| Compound | Space group | System | expt. | Functional | Remark | Result |
|---|---|---|---|---|---|---|
| intermetallic MgScCu4 | F-43m, no. 216 | - | - | r2SCAN+SOC | - | V/N 14.3 Å³ per atom |
| lanthanum mercury silicide (LaHgSi) | P63/mmc, no. 194 | - | - | PET-OMat-S (machine-learned potential) | - | G_Hill 44.61 GPa; Hill Young's modulus EH 110.8 GPa; c11 143.0 GPa; c12 49.45 GPa; c13 46.57 GPa; c33 90.73 GPa |
| Cu3SbTe4 | I-42m, no. 121 | - | - | optB88-vdW | - | computed bandgap energy 0.00 eV |
| sodium silver hafnium selenide (NaAg3HfSe4) | P-43m, no. 215 | - | - | LDA | - | V/N 25.5 Å³ per atom |
| intermetallic ScHfMo4 | F-43m, no. 216 | external pressure of 2.5 GPa | - | HISS | - | electronic DOS in a window of about ±0.2 eV centered on the Fermi energy 0.572 states/eV per atom |
| intermetallic Ba2IrCu | R3m, no. 160 | +1.5% equibiaxial strain in (0001) | - | PBEsol | without LO-TO splitting | top zone-centre optical mode 177 cm⁻¹ |
| cesium erbium sulfide (CsErS2) | R-3m, no. 166 | - | - | r2SCAN | - | largest local magnetic moment (spin contribution) 2.911 μ_B |
| RuGa2 | I4/mmm | - | RuGa2 (orthorhombic TiSi2 type, Fddd): Debye temperature = 450 K (ceramic, from elastic constants, ultrasonic pulse echo) | r2SCAN | - | c44 141.8 GPa; VRH Poisson's ratio 0.255; isotropic aggregate VP 5.823 km/s; speed of sound (shear waves, polycrystal) 3.340 km/s; θD from elastic constants 458.4 K |
| ordered Sc0.5Al0.5N | I41/amd, no. 141 | - | - | PBE0 | - | computed minimum direct band gap 2.882 eV |
| intermetallic PdPt | C2/m, no. 12 | - | - | rVV10 | - | V/N 16.0 Å³ per atom |
| intermetallic Y2Cu3Zn | R-3m, no. 166 | fixed Y2Ir3Zn cell | - | r2SCAN+SOC | - | electronic DOS in a window of about ±0.2 eV centered on the Fermi energy 0.622 states/eV per atom |
| intermetallic LaCuAl2Ga | I4mm, no. 107 | (001)-plane biaxial strain: +3%, cell clamped out of plane | - | MACE-MPA-0 (machine-learned potential) | - | lowest zone-centre optic mode frequency (negative when imaginary) 87.99 cm⁻¹ |